Calculated properties

DFT-LDA predicts that tetragonal Cs2SeI4 [I4/mmm, No. 139] has a static k value of 7.6.

DFT (r2SCAN) predicts that K2ScInO4 [P2/m] has a static k value of 13.3.

DFT (r2SCAN) gives KH [P63/mmc] a static k value of 6.9.

DFT (PBEsol) predicts that orthorhombic ordered Sn0.75Ge0.25C [Amm2, No. 38] (remark: doubtful) has a static k value of 12.7.

DFT (PBEsol) gives GaN (+1% biaxial strain in the (10-10) plane) a static k value of 10.7. In experiments on unstrained GaN (2H, P63mc), the static permittivity is 8.9.

DFT (PBEsol) gives orthorhombic PdMg2O4 [Cmmm, No. 65] a static k value of 8.9.

r²SCAN+D3(BJ)-ATM predicts that rhombohedral MgRbAs3O6 [R3, No. 146] has a static k value of 6.6.

DFT (PBEsol) gives tetragonal ordered Al0.5In0.5O [I4mm, No. 107] (-1% uniaxial strain along [110]) a static k value of 9.9.

DFT (r2SCAN) gives monoclinic CdZn2BeSeTe3 [Pm, No. 6] (at 4 GPa) a static k value of 9.5.

DFT (r2SCAN) gives rhombohedral RhNaS2 [R-3m, No. 166] a static k value of 12.8.

DFT (r2SCAN) gives tetragonal ZnCaSiTe4 [I-4, No. 82] a static k value of 10.3.

DFT (PBEsol) predicts that orthorhombic NaH2N [Pmmn, No. 59] has a static k value of 23.2.

DFT (r2SCAN) predicts that rhombohedral SnPbLi2Cl6 [R3, No. 146] has a static k value of 17.0.

DFT (r2SCAN) gives rhombohedral ordered Zn0.5Hg0.5TiO3 [R3, No. 146] (+2.4% uniaxial strain along [0001]) a static k value of 29.5.

DFT (r2SCAN) gives rhombohedral CsBrF6 [R-3m, No. 166] (on the lattice of CsClF6) a static k value of 5.8.

DFT (PBEsol) gives monoclinic ordered Mg0.25Cd0.5Zn0.25Se [Pm, No. 6] (at 2 GPa) (remark: doubtful) a static k value of 9.3.

DFT (PBEsol) gives Sr2Sc2O5 [C2/m] a static k value of 17.8.

DFT (PBEsol) predicts that Zn3Al2Se6 [R3] has a static k value of 9.6.

DFT (r2SCAN) predicts that monoclinic ordered SrCaMgAs1.5P0.5 [Cm, No. 8] has a static k value of 15.5.

DFT (PBEsol) gives MgCN2 [R-3m] (+1% biaxial strain in the (0001) plane) a static k value of 8.5.

r²SCAN+D4 predicts that rhombohedral RbClF2 [R-3m, No. 166] has a static k value of 5.9.

DFT (PBEsol) predicts that triclinic Ag2SrSiS3Se [P1, No. 1] (remark: doubtful) has a static k value of 14.3.

DFT (PBEsol) predicts that Mg2V2O7 [P-1] (-3% biaxial strain in the (010) plane) has a static k value of 12.1. In the lab, unstrained Mg2V2O7 (P-1) shows a static permittivity of 10.5 (polycrystal, microwave dielectric measurement).

DFT (r2SCAN) gives cotunnite-type ZrO2 [Pnma] a static k value of 27.9. Experimentally, ZrO2 (phase not stated) has a static permittivity of 25 (approximate value).

DFT (r2SCAN) predicts that orthorhombic PdRb2S2 [Immm, No. 71] (+1% uniaxial strain along [100], other dimensions held) has a static k value of 8.6.

DFT (PBEsol) predicts that trigonal PbLi2F6 [P-31m, No. 162] has a static k value of 8.2.

DFT (PBEsol) predicts that monoclinic CaGe4O9 [C2, No. 5] (+1% biaxial strain in the (010) plane, other dimensions held) has a static k value of 14.2.

DFT (r2SCAN) predicts that Zn2GeSiP4 [I-4] has a static k value of 11.7.

DFT (r2SCAN) gives monoclinic ordered MgS0.25Te0.75 [Cm, No. 8] (-2% biaxial strain in the (001) plane) a static k value of 7.2.

DFT (PBEsol) gives LaScF6 [Fm-3m] a static k value of 7.6.

DFT (PBEsol) predicts that tetragonal ZnRb2GeTe4 [I-42m, No. 121] (remark: doubtful) has a static k value of 11.6.

DFT (r2SCAN) gives K3ClBr2 [P-3m1] (at 0.5 GPa) a static k value of 4.6.